When Zr2GeAsTe2 [P-4m2] is calculated with rSCAN, the spectral reflectance at 589 nm is 48.57 %, the refractive index at 589 nm is 4.190, the extinction coefficient k at 589 nm is 2.378, the refractive index at 193 nm is 1.506 and the extinction coefficient k at 193 nm is 2.578.

When tetragonal NiAgIr₆ [P4/mmm, #123] (same cell size and shape as PtAgIr₆) is calculated with PBEsol+DMFT, the largest long-lived d-shell local moment in the paramagnetic state is 0.291 μB, the largest instantaneous d-shell magnetic moment is 1.087 μB and the effective mass enhancement is 1.123.

When tetragonal CaLaFe₄Ge₄ [P4/mmm, #123] is calculated with HSEsol (remark: doubtful), the volume per atom is 17.8 A^3/atom.

We ran PET-MAD-S 1.6 (machine-learned potential) on trigonal Cs₂YScSe₄ [P3̄m1, #164] ((112̄0) in-plane biaxial strain of +1.2%) and found that its E_strained − E_unstrained is 2.456 meV atom⁻¹ and its average in-plane stress (tensile positive) is 1.118 GPa.

When rhombohedral Ga₄AlN₂As₃ [R3m, #160] (at 10 GPa) is calculated with LDA, the DOS near EF (about ±0.2 eV) is 0.075 states/eV per atom.

When Hf3Zr2TaN6 [P3m1] is calculated with rSCAN, the DOS near EF (about ±0.4 eV) is 0.268 states/eV per atom.

We ran r2SCAN on rhombohedral LiNCO [R3̄, #148] and found that its effective mass of electrons is 3.22 m_e.

When triclinic ScSeTe [P1̄, #2] is calculated with PBEsol (remark: doubtful: the gap is so narrow that the bands may be crossed or inverted), the calculated lowest direct band-gap energy E_dir is 0.538 eV.

When CrPt [P4/mmm] (-1% uniaxial strain along [001]) is calculated with r2SCAN+SOC, the DOS near EF (about ±0.4 eV) is 0.923 states/eV per atom, the largest atomic spin magnetic moment is 2.669 μB and the magnitude of the largest atomic orbital magnetic moment is 0.027 μB. Experimentally, unstrained CrPt (CuAu (L1_0) type, P4/mmm) has an ordered moment of 2.24 μB (for Cr, 298 K, neutron diffraction).

We ran HSE06 on monoclinic LaYbH₂O₄ [Pm, #6] ((100) in-plane biaxial strain of -2.4%) (remark: 4f levels left out) and found that its calculated lowest direct band-gap energy E_dir is 5.611 eV, its median of the optical transition energies is 11.97 eV, its E_strained − E_unstrained is 8.628 meV atom⁻¹ and its average in-plane stress (tensile positive) is -4.765 GPa.

When dry ice (CO₂) is calculated with r2SCAN+D4, the volume per atom is 13.4 A^3/atom. As measured, CO2 (Pa-3) has a volume of 14.82 Å³/atom (150 K, diffraction).

We ran HSE06 on monoclinic CuAsSe₄ [C2/m, #12] (under +1.8% shear between [100] and [010]) and found that its DOS near EF (about ±0.2 eV) is 0.419 states/eV per atom.

When monoclinic ordered NiSe₁.₅S₀.₅ [C2/m, #12] is calculated with LDA, the calculated bandgap is 0.00 eV.

When rhombohedral CrGaB₂O₆ [R3̄, #148] ([0001] axis strained uniaxially by +2.25%) is calculated with WC, the net magnetic moment μ is 0.30 Bohr magnetons per atom.

When orthorhombic Mn₃Co₂PtIr₂ [Fmm2, #42] (same cell size and shape as Mn₃Co₂PtNi₂) is calculated with PBEsol, the avg. NN distance rNN is 2.473 Å and the ⟨dNN⟩ (Ir site, 12-fold coordination) is 2.531 Å.

When tetragonal ordered ScHf₂.₅Zr₀.₅N₄ [I4/mmm, #139] (at 6 GPa) is calculated with LDA, the DOS near EF (about ±0.4 eV) is 0.282 states/eV per atom.